DFT results

When Hg2OI (space group C2/c) is calculated with LDA, the computed band gap is 0.8 eV. We ran PBEsol on FePtNi6 (space group Fm-3m) (-1.5% uniaxial strain along [111]) and found that its computed band gap is 0.0 eV. When ordered Sn0.1875Ge0.8125 (space group P3m1) is calculated with HSE06 (remark: doubtful: the step to a band edge, which was taken from another method's bands, may not hold here), the computed band gap is 0.0 eV. When 4H-SiC (space group P63mc) (+0.5% biaxial strain in the (0001) plane) is calculated with HSE06@PBE, the computed band gap is 3.2 eV. When unstrained SiC (4H polytype, P63mc) is measured, the band gap is 3.26 eV. We ran PBE+SOC on a sheet of MoSe2 (on the lattice of MoS2) and found that its computed band gap is 1.3 eV. We ran PBE on VWN2 (space group Imm2) (+2.4% uniaxial deformation along [001], cell otherwise fixed) and found that its computed band gap is 0.0 eV. When plumbous bromide (space group Cmce) (+1% biaxial (001) strain at constant perpendicular cell length) is calculated with GW (G₀W₀@LDA), the computed band gap is 3.8 eV. In experiments on unstrained PbBr2 (Pnma), the band gap is 4.23 eV (from exciton spectrum). We ran HSE06 on tetragonal calcium titanium trioxide (under uniaxial strain of -3% in the [110] direction) and found that its computed band gap is 3.7 eV. Experiment gives unstrained CaTiO3 (Pnma) a band gap of 3.4 eV (single crystal). When GeSi2N4 (space group R3m) (under uniaxial strain of -3% in the [0001] direction) is calculated with LDA, the computed band gap is 2.2 eV. When Sr2HfZrO6 (space group P4/mmm) is calculated with HSE06@PBE, the computed band gap is 5.4 eV. We ran PBE on Cs2PbCl3I3 (space group R3m) and found that its computed band gap is 0.0 eV. When Sc2YAlN4 (space group Cm) (using the Sc2AlInN4 cell parameters) is calculated with B3LYP, the computed band gap is 1.7 eV. When 2H-GaAgO2 (space group P63/mmc) is calculated with HSE03, the computed band gap is 1.7 eV. When GaAgO2 (3-layer polytype, R-3m) is measured, the band gap is 2.5 eV (powder, diffuse reflectance). We ran optB88-vdW on InAlN2 (space group R-3m) (-0.5% biaxial strain in the (0001) plane) and found that its computed band gap is 1.6 eV. In the lab, Al0.5In0.5N (alloy, wurtzite, P63mc) shows an optical gap of 2.56 eV (film, sputtered on sapphire, degenerate n-type 10^20-10^21 cm-3, Burstein-Moss shifted). When silicon(IV) oxide (space group I4_1/amd) is calculated with PBE, the computed band gap is 5.7 eV. When SiO2 (phase not stated) is measured, the band gap is 9.0 eV (300 K). We ran PBE on Pb3STe2 (space group I4/mmm) (+2.4% uniaxial strain along [001]) (remark: doubtful: the gap is so narrow that the bands may be crossed or inverted) and found that its computed band gap is 0.1 eV. We ran HSE06 on an ultrathin sheet of plumbous chloride (uniaxial Δa/a0 = +1% at fixed transverse dimensions, with a the shortest lattice vector) and found that its computed band gap is 4.0 eV. When Ge2CO2 (space group I-4m2) is calculated with GW (G₀W₀@PBE), the computed band gap is 2.8 eV. When Mg2GeSiO6 (space group R3) is calculated with PBEsol, the computed band gap is 4.7 eV. We ran TASK on ordered W0.5Mo0.5Se2 (space group P-6m2) and found that its computed band gap is 1.2 eV. As measured, W0.5Mo0.5Se2 (monolayer, P63/mmc) has an optical gap of 1.57 eV (monolayer, 300 K, photoluminescence). When β-Si3N4 (space group P63/m) (+0.75% uniaxial strain along [0001]) is calculated with HSE06@PBE, the computed band gap is 5.6 eV. As measured, unstrained Si3N4 (amorphous) has a band gap of 5.0 eV (stoichiometric). When YGaAlN3 (space group Cm) (ordering with Cm symmetry, 29% of pairs unlike) is calculated with WC, the computed band gap is 2.4 eV. When Ba2SrCaTi4O12 (space group I4/mmm) is calculated with PBEsol, the computed band gap is 1.9 eV. We ran r2SCAN on Cd3O2Se (space group P-3m1) and found that its computed band gap is 0.0 eV.